First-principles data

* W2B (ditungsten boride) (I4/mcm): PW91 calculated bandgap energy 0.00 eV [measured: band gap 0 eV (a metal, no gap)]
* ScVAs2I2 (Cm): PBE+D3(BJ) ρ_calc 5.071 g/cm³, average nearest-neighbor distance 2.609 Å, a-axis lattice constant 14.08 Å, unit-cell parameter b 3.763 Å, lattice parameter c 6.570 Å, conventional unit cell angle β 110.0 °
* SnGeSi2O8 (C2), +3% biaxial strain in the (001) plane: GGA-PBEsol (remark: doubtful: it includes the strain energy of another functional's geometry) strain energy per atom 6.385 meV per atom
* InS (indium monosulfide) (P6_3/mmc), wurtzite-type initial configuration: LDA (VWN) (remark: doubtful: it includes the strain energy of another functional's geometry) E − E(P63/mmc) 185.5 meV per atom
* Nb2TiN3 (P2/m): WC N(E) within ~0.4 eV of E_F 0.476 states/eV per atom
* GeSiO4 (I-4), lattice fixed to that of SnSiO4: GGA-PBE hole effective mass (harmonic mean over directions) 3.767 m_e
* PbPdCo2O4 (P2/m), +0.75% [010] uniaxial strain: GGA-PBEsol (remark: doubtful) N(E) within ~0.2 eV of E_F 0.309 states/eV per atom
* hexagonal lithium phosphide: GGA-PBE (remark: doubtful; without LO-TO splitting) highest Γ-point phonon frequency 481 1/cm
* PbTe (lead telluride) (Cmcm): LDA cell volume per atom 31.7 Å³/atom [measured: PbTe (Fm-3m): volume 29.18 Å³/atom (diffraction)]
* Al4NPAs2 (R3m), at 9 GPa: PET-OMAD-S (machine-learned potential) cell volume per atom 17.3 Å³/atom
* IrPdSi2 (Pmm2): GGA-PBEsol E_form -0.60 eV atom⁻¹
* CdSn5O6 (Cm), +0.75% [100] uniaxial strain: rVV10 calculated bandgap energy 0.32 eV
* BaCaTi2O6 (P4/mmm): GGA-PBEsol cell volume per atom 12.0 Å³/atom
* InGaAsSb (Pmm2): SevenNet-0 (machine-learned potential) E_form -0.19 eV atom⁻¹
* Mg3GeO4 (Cm): SevenNet-0 (machine-learned potential) (remark: doubtful: it includes the strain energy of another functional's geometry) E_form -2.16 eV atom⁻¹
* Pb2F3Cl (R3m): GGA-PBEsol G_H 13.91 GPa, isotropic Young's modulus in the Voigt–Reuss–Hill (VRH) scheme 37.69 GPa, elastic constant C11 68.77 GPa, elastic constant C12 34.12 GPa, elastic constant C13 29.83 GPa
* ScTaMnCo (P4mm): GGA-PBEsol total magnetic moment per atom 0.00 Bohr magnetons per atom
* Ge3Si3N8 (Imm2), -1.5% (001) biaxial strain: LDA (remark: without LO-TO splitting) highest Γ-point phonon frequency 949 1/cm
* A15 Nb3Pt (Pm-3n), -3% (111) biaxial strain: GGA-PBEsol N(E) within ~0.2 eV of E_F 1.088 states/eV per atom, strain energy per atom 28.12 meV per atom, ⟨σ_∥⟩ (tension positive) -9.123 GPa
* MgZnB4C4 (P2/m): SevenNet-0 (machine-learned potential) (remark: without LO-TO splitting) highest Γ-point phonon frequency 1083 1/cm
* Y2ScInN4 (C2/m): GGA-PBE cell volume per atom 13.5 Å³/atom
* FeS (iron(II) sulfide), free-standing 2D crystal: MS2 N(E) within ~0.2 eV of E_F 0.478 states/eV per atom
* Gd2O3 (gadolinium oxide) (P-4m2): r²SCAN (remark: doubtful: it includes the strain energy of another functional's geometry) E − E(C2/m) 213.9 meV per atom
* In2SeS (P-6m2): HSE06 calculated bandgap energy 1.35 eV
* SrGa2As2 (P21/c), -3% biaxial strain in the (001) plane: GGA-PBEsol conduction-band effective mass 0.28 m_e
* MnVSb2 (P-3m1): SevenNet-0 (machine-learned potential) bulk modulus 86 GPa
* KSbSe2 (P2/c), uniaxially strained by +4.5% along [001], zero transverse strain: PET-OMat-S (machine-learned potential) strain energy per atom 8.629 meV per atom, uniaxial stress σ (positive in tension) 1.653 GPa
* GeBiSb3Se7 (P3m1): MS2 (remark: doubtful: it includes the strain energy of another functional's geometry) E_form -0.22 eV atom⁻¹
* InFe2GaO6 (P-3m1), moments aligned ferromagnetically: PBE+U maximum local spin moment 4.196 Bohr magnetons
* Al4C2Si (R3m): GGA-PBE a-axis lattice constant 3.206 Å, lattice parameter c 33.62 Å, ρ_calc 2.664 g/cm³, average nearest-neighbor distance 2.143 Å
* Fe2InO4 (R-3m): GGA-PBEsol cell volume per atom 11.8 Å³/atom
* SiGe (P-3m1): GGA-PBEsol E_form 0.03 eV atom⁻¹